First-principles data

- Cu12GeV4Te16 (space group I-43m): r2SCAN maximum atomic magnetic moment μ_max 1.04 Bohr magnetons, μ_0M_s 0.00 T
- B4As4S7 (space group P-1): r²SCAN+rVV10 heat of formation -0.30 eV atom⁻¹
- monoclinic In1 Mn1 Pd4 (space group P21/m), (001) facet: RPBE E_ads(O) from RPBE 1.77 eV, CO adsorption energy (RPBE) -0.87 eV, E_ads(O) − E_ads(CO) (RPBE) 2.64 eV
- rhombohedral Hf1 Mn1 O3 (space group R-3): r²SCAN+U mass per unit volume 7.66 g/cm3, energy relative to competing phases 31 meV atom⁻¹
- tetragonal ordered Hg0.25Cd0.75O (space group I-42m): r2SCAN average volume per atom 16.7 Å3/atom
- Chevrel-phase MgMo3Se4 (space group P-1): HSE06 calculated electronic band gap 1.74 eV
- cubic Cd1 H6 Ir1 Na1 (space group F-43m): r2SCAN average volume per atom 10.7 Å3/atom
- orthorhombic Au5 Zn1 (space group Cmmm): r2SCAN mass per unit volume 17.11 g/cm3, energy relative to competing phases 10 meV atom⁻¹, cohesive energy (E_coh) 3.19 eV atom⁻¹, density of states at the Fermi energy 0.30 per eV per atom
- rhombohedral Ag1 Au6 O14 Sc7 (space group R-3): r²SCAN with spin-orbit coupling r2SCAN spin splitting at the valence band maximum 0.000 meV, r2SCAN k-linear spin-splitting coefficient at the VBM 0.00 eV Å, proportion of Rashba-type spin texture at the VB edge calculated with r²SCAN 0.00 %, CBM spin splitting (r2SCAN) 0.000 meV, linear spin-splitting coefficient at the conduction band minimum (r2SCAN) 0.00 eV Å
- rhombohedral ordered SnTe0.75S0.25 (space group R3m): r²SCAN+rVV10 mass per unit volume 5.89 g/cm3, energy relative to competing phases 46 meV atom⁻¹, cohesive energy (E_coh) 3.32 eV atom⁻¹, density of states at the Fermi energy 0.02 per eV per atom
- orthorhombic Hf1 K3 Lu3 N1 O7 Rb1 (space group Pmn21), (010) facet: r2SCAN ionisation potential from a semi-local functional 1.00 eV, electron affinity χ from a semilocal functional -2.31 eV
- Bi2MoO6 (space group Pca21): r2SCAN average volume per atom 13.9 Å3/atom; vs measured: volume = 13.64 Å³/atom (diffraction)
- tetragonal Li2 Mg30 O39 Zn8 (space group P-4m2): r2SCAN heat of formation -2.62 eV atom⁻¹
- monoclinic Ba1 N5 Zr4 (space group C2/m): r2SCAN mass per unit volume 6.48 g/cm3, energy relative to competing phases 169 meV atom⁻¹, cohesive energy (E_coh) 6.49 eV atom⁻¹, density of states at the Fermi energy 0.31 per eV per atom
- tetragonal Sb2 V1 (space group I4/mcm): r2SCAN mass per unit volume 7.60 g/cm3, energy relative to competing phases 98 meV atom⁻¹, cohesive energy (E_coh) 3.32 eV atom⁻¹, density of states at the Fermi energy 0.45 per eV per atom
- HfTi2TaNbC4N (space group Imm2): r2SCAN calculated electronic band gap 0.00 eV